- MgYScPt2 (space group F222): HSE12s cell volume per atom 21 A^3/atom
- Ta7Mo (space group Cmmm), -0.8% biaxial strain in the (010) plane: optPBE-vdW cell volume per atom 18 A^3/atom
- AgPd (space group P4/mmm), superlattice with a 3 + 3 repeat: SG4 cell volume per atom 16 A^3/atom
- InGaTe (space group P3m1), +1% strain applied along the [0001] axis: vdW-DF3-opt2 cell volume per atom 28 A^3/atom
- Cd3Zn4O7 (space group R3m): HSE06 cell volume per atom 14 A^3/atom
- Ru4NiPdAl4 (space group Amm2): MACE-MPA-0 (machine-learned potential) cell volume per atom 14 A^3/atom
- Nb3Bi (space group Pm-3n): HSE06 cell volume per atom 19 A^3/atom
- RhPdO2 (space group R-3m), -2% strain applied along the [11-20] axis: r2SCAN cell volume per atom 12 A^3/atom
- TiS (space group P63/mmc): PET-MAD-S 1.6 (machine-learned potential) cell volume per atom 15 A^3/atom [experiment: volume = 15.18 Å³/atom (diffraction)]
- zinc-blende cadmium telluride (space group F-43m): B1WC cell volume per atom 34 A^3/atom [experiment: volume = 34.01 Å³/atom (diffraction)]
- FeNi2CuN (space group P4/mmm): HSE06 (remark: doubtful) cell volume per atom 11 A^3/atom
- AlB2N3 (space group P6_3mc): PET-OMat-S (machine-learned potential) cell volume per atom 8 A^3/atom
- RbPbSbBr2Cl4 (space group C2): PBEsol cell volume per atom 36 A^3/atom
- Cu2ZnI4 (space group I-42m), -1% strain applied along the [100] axis: r²SCAN+D3(BJ)-ATM cell volume per atom 30 A^3/atom
- Ga3N2As (space group P63mc): LDA cell volume per atom 14 A^3/atom
- LaLu3S4F4 (space group Imm2): r²SCAN-L cell volume per atom 17 A^3/atom
- Zr2TiNi (space group P4/mmm): r2SCAN cell volume per atom 18 A^3/atom
- ordered CdSe0.5Te0.5 (space group P-4m2): SG4 cell volume per atom 31 A^3/atom
- TaAs (tantalum arsenide) (space group I4_1md): optB88-vdW cell volume per atom 18 A^3/atom
- HfAu5 (space group P-62m): rev-vdW-DF2 cell volume per atom 18 A^3/atom
- spinel ZnGa2O4 (space group Fd-3m), +3% uniaxial strain along [110]: r2SCAN cell volume per atom 10 A^3/atom
- In3GaAsPSb2 (space group Cm), -1% biaxial strain in the (001) plane: PET-OMAD-S (machine-learned potential) cell volume per atom 29 A^3/atom
- CdTiSeO6 (space group P312): B3LYP cell volume per atom 12 A^3/atom
- Hf2AlC (space group R3m): HSE12 cell volume per atom 17 A^3/atom
- CsTlCuAgBr3Cl (space group P1): r²SCAN+SOC cell volume per atom 35 A^3/atom
- NiB2 (space group P63/mmc): r2SCAN cell volume per atom 8 A^3/atom
- beta-tin (space group I4_1/amd): r²SCAN+D3(BJ)-ATM cell volume per atom 27 A^3/atom [experiment: volume = 27.06 Å³/atom (298 K, diffraction)]
- SrVZnF6 (space group P312): HSE06 cell volume per atom 15 A^3/atom
- CsKSe (space group R-3m): rMS-RPBEl cell volume per atom 48 A^3/atom
- Sr4Pd4Sb3As (space group Imm2): PET-OMAD-S (machine-learned potential) cell volume per atom 26 A^3/atom
- MgCd2HgS4 (space group I-42m), -1% biaxial strain in the (001) plane: PET-OMat-S (machine-learned potential) cell volume per atom 25 A^3/atom
- YSc2S3 (space group P-3m1): r2SCAN cell volume per atom 19 A^3/atom